Computed values

Crystal  Symmetry  Case  experimental value  Theory  Volume [Å³ per atom]
Zr2Se  Pnnm  -  volume 19.91 Å³/atom (diffraction)  r2SCAN  20.3
orthorhombic ZnIn$_2$SiN$_4$  Pna2$_1$  -  -  r2SCAN  12.7
monoclinic TlInBr$_3$  P2$_1$/c  -  -  r2SCAN+rVV10  34.9
orthorhombic BaHf$_4$N$_6$  Cmmm  -  -  r2SCAN  16.6
tetragonal KTe$_2$  I4/mcm  -  -  r2SCAN  37.2
tetragonal B$_2$O$_3$  P$\bar{4}$  -  B2O3 (P3121): volume 9.05 Å³/atom (diffraction)  r2SCANh  12.7
monoclinic NiTh$_2$S$_4$  P2$_1$  -  -  r2SCANh  21.5
tetragonal BaRu$_2$As$_2$  P4/nmm  -  -  r2SCAN  20.0
monoclinic Ni$_7$Pt$_2$B$_8$  C2/m  -  -  r2SCAN  8.8
monoclinic HgZn$_2$Ge$_3$I$_{12}$  Pm  -  -  r2SCAN  39.6
orthorhombic NiCuBi$_6$  Pmn2$_1$  -  -  r2SCAN  28.3
monoclinic GdIn$_7$Se$_{20}$  P2$_1$  -  -  r2SCAN+rVV10  28.6
Ta6Au3N2  C2/m  -  -  r2SCAN  15.4
Y3Hf2N5  R-3m  -  -  r2SCAN  13.2
rhombohedral Si$_4$N$_5$  R$\bar{3}$  -  -  r2SCAN  11.5
VAs  P63/mmc  -  -  r2SCAN+rVV10  16.1
tetragonal Mg$_8$Ni$_7$RuRh$_8$In$_8$  I$\bar{4}$m2  -  -  r2SCAN  15.1
rhombohedral LiScTi$_2$O$_6$  R3  -  -  r2SCAN  10.5
W4Re4Si16H  Pmm2  no spin  -  r2SCAN  12.9
monoclinic RuC$_2$O$_2$I$_2$  C2/c  -  -  r2SCAN+rVV10  23.2
3R-Ta$_2$CS$_2$  R$\bar{3}$m  -  -  r2SCAN  16.3
trigonal RuPd$_4$Al$_4$Sn$_2$  P$\bar{3}$m1  -  -  r2SCAN  16.2
trigonal RbGa$_6$Ge  P$\bar{3}$m1  -  -  r2SCAN+rVV10  25.6
Ta2O5  Fm-3m  -  Ta2O5 (Pmmm): volume 12.73 Å³/atom (diffraction)  HSE06  16.0